Calculated properties

PBEsol+U predicts that the (11-20) facet of SrCoAsO6 [P312] (t_film = 4.9 Å) has a magnetic moment of 0.22 Bohr magnetons per atom. DFT-HSE06 predicts that BaVRuO6 (barium vanadium ruthenium oxide) [P312] (remark: not the ground state; doubtful) has an electron effective mass of 1.34 m₀. rVV10 predicts that ErSeI [Pmmn] (remark: not the ground state) has a volume of 34.6 Å³ per atom. DFT-r2SCAN predicts that silicon at the tin position in NiAs-type SnCu [P63/mmc] (1 out of 16) has a substitution energy E_sub of 0.59 eV. r2SCAN+SOC predicts that Ta6Nb intermetallic [C2/m] has a calculated bandgap of 0.00 eV. MEAM (force field) predicts that the (001) facet of PtNi2 intermetallic [I41/amd] (t_film = 16.5 Å) has an E_surf of 2.15 J/m². MACE-MPA-0 (machine-learned potential) predicts that a neutral W-on-Mo antisite (site 1 of 2) in WMoS2Te2 [Pm] (24-atom cell, from the pure elements) (remark: doubtful: it includes the strain energy of another functional's geometry) has a formation energy E_f of 0.34 eV. In the lab, undoped MgGeO3 (Pbca) shows an optical gap of 5.68 eV (polycrystal, 295 K, diffuse reflectance). DD-RSH-CAM gives Se substituting for Ge in post-perovskite MgGeO3 [Cmcm] (1 in 6) a calculated width of the largest electronic gap close to EF of 5.205 eV and a calculated energy gap between occupied and unoccupied states of 5.205 eV. MACE-MPA-0 (machine-learned potential) predicts that ScHf2NiCu2Al3 [Amm2] has a lowest zone-center optical phonon frequency (negative if imaginary) of 86.98 cm^-1. DFT (LDA) gives the (001) surface of CeRuSn [C2/m] (19.2 Å film) (remark: doubtful: the average over energy may be far from the value at the Fermi level itself, and can even change the other way) an average DOS within approximately ±0.2 eV of the Fermi level of 1.197 states/eV per atom. DFT-r2SCAN gives the (100) facet of RhCuSe4 (rhodium copper selenide) [P2/m] (t_film = 4.8 Å) an average DOS within approximately ±0.2 eV of the Fermi level of 0.741 states/eV per atom. DFT-r2SCAN gives Sc2S3 (scandium sulfide) [Fddd] a volume of 21.4 Å³ per atom.